PBE+D3(BJ) gives a two-dimensional crystal of 3R-MoSSe (No. 160) (2 layers) (remark: doubtful) a valence band maximum below the vacuum level of 4.47 eV.

HSE06@PBE gives In₂GaAl₂P₅(010) (No. 8) (6.0 Å film) a valence band maximum below the vacuum level of 5.91 eV.

PBE gives SnGe₂SeTe₂(112̄0) (No. 156) (4.2 Å film) a valence band maximum below the vacuum level of 4.46 eV.

optB88-vdW predicts that TiGe₂O₆(001) (No. 5) (11.7 Å film) has a valence band maximum below the vacuum level of 8.68 eV.

LDA gives the (010) surface of Zn2HfSnO6 (P21/c) (5.4 Å film) a valence band maximum below the vacuum level of 6.38 eV.

PBEsol gives LiP₅(100) (No. 33) (15.8 Å film) (remark: doubtful: the cells may differ in a second way, such as a distortion that only some of them made, so their differences needn't come from the stated change) a valence band maximum below the vacuum level of 4.56 eV.

revPBE+D3(BJ) predicts that CdHgSSe(112̄0) (No. 160) (8.5 Å film) has a valence band maximum below the vacuum level of 5.60 eV.

PBE+D3 gives AlN(101̄0) (8.1 Å film) a valence band maximum below the vacuum level of 5.61 eV. When AlN (P63mc) is measured, the ionisation energy is 9.5 eV (air-exposed epitaxial film, unchanged after sputter and anneal, synchrotron ARUPS).

r²SCAN predicts that a sheet of α-GeSe (Pnma) (1 layer) has a valence band maximum below the vacuum level of 4.61 eV. Experiment gives GeSe (orthorhombic (GeS-type, Pnma)) an ionisation energy of 5.47 eV (photoemission).

r2SCAN+D4 predicts that corundum-type In₂O₃(0001) (No. 167) (7.3 Å film) has a valence band maximum below the vacuum level of 6.72 eV. In experiments on In2O3 (Ia-3), the ionisation energy is 8.15 eV.

r2SCAN+D3(BJ) predicts that KYS₂(112̄0) (No. 166) (4.1 Å film) has a valence band maximum below the vacuum level of 5.56 eV.

LDA gives ordered ZnS₀.₅Se₀.₅(112̄0) (No. 156) (3.9 Å film) a valence band maximum below the vacuum level of 6.46 eV.

r2SCAN+D4 gives a two-dimensional crystal of AgNO₂ (No. 44) (2 layers) a valence band maximum below the vacuum level of 6.61 eV.

RPBE gives ZrSSe(110) (No. 74) (8.0 Å film) a valence band maximum below the vacuum level of 5.42 eV.

HSE06@PBE predicts that AlGa₂N₃(100) (No. 44) (6.3 Å film) has a valence band maximum below the vacuum level of 6.59 eV.

HSEsol predicts that a film with its surfaces parallel to the (112̄0) planes of Na₂HCl (about 7 Å thick ({110} on the underlying cubic axes), with F for the outermost Cl) has a valence band maximum below the vacuum level of 4.68 eV.

PBEsol+D3 gives InGaAlSb₃(100) (No. 44) (4.4 Å film) a valence band maximum below the vacuum level of 4.76 eV.

LDA predicts that a two-dimensional crystal of BiSbSe₂Te (No. 160) (3 layers) (remark: doubtful) has a valence band maximum below the vacuum level of 5.78 eV.

PBE+D3(BJ) gives a two-dimensional crystal of ordered WS₁.₅Te₀.₅ (No. 26) (2 layers) (remark: doubtful) a valence band maximum below the vacuum level of 3.95 eV.

LDA predicts that the (001) surface of rutile TiO2 (P42/mnm) (5.8 Å film) has a valence band maximum below the vacuum level of 7.11 eV. Experimentally, it has an ionisation energy of 7.57 eV (single crystal, (001) face, UPS work function plus XPS valence-band edge).

optB86b-vdW gives a sheet of BiSbSTe2 a valence band maximum below the vacuum level of 5.27 eV.

RPBE predicts that the (10-10) surface of Mg3Cd3S3Te2Se (P31m) (13.0 Å film) has a valence band maximum below the vacuum level of 5.78 eV.

LDA predicts that a substitutional Te impurity at the Se site in a sheet of InGaSSe (1 in 9) has a valence band maximum below the vacuum level of 5.62 eV.

rev-vdW-DF2 predicts that a sheet of 2H-SnS2 (P-3m1) (5 layers) has a valence band maximum below the vacuum level of 6.76 eV. As measured, SnS2 (P-3m1) has an ionisation energy of 6.44 eV (single crystal, 300 K, slight surface contamination, possible band bending, XPS).

HSE06@PBE predicts that AlInO₃(112̄0) (No. 161) (5.2 Å film) has a valence band maximum below the vacuum level of 7.59 eV.

rev-vdW-DF2 predicts that a two-dimensional crystal of HfZr₃S₂Se₄Te₂ (remark: doubtful) has a valence band maximum below the vacuum level of 5.08 eV.

PBE+D3 gives a two-dimensional crystal of boehmite (HAlO₂) (No. 36) (2 layers) a valence band maximum below the vacuum level of 5.80 eV.

PBEsol predicts that InGaAl₂P₄(010) (No. 8) (6.0 Å film) has a valence band maximum below the vacuum level of 5.43 eV.

WC gives Li₂TaNbO₆(112̄0) (No. 148) (10.4 Å film) a valence band maximum below the vacuum level of 6.77 eV.

PBE+D3(BJ) predicts that a two-dimensional crystal of PbSnO₂ (No. 129) (3 layers) (remark: doubtful) has a valence band maximum below the vacuum level of 3.41 eV.

WC predicts that a two-dimensional crystal of CdCl₂ has a valence band maximum below the vacuum level of 8.04 eV.

r²SCAN predicts that alpha-quartz BeF₂(0001) (5.2 Å film) has a valence band maximum below the vacuum level of 10.07 eV.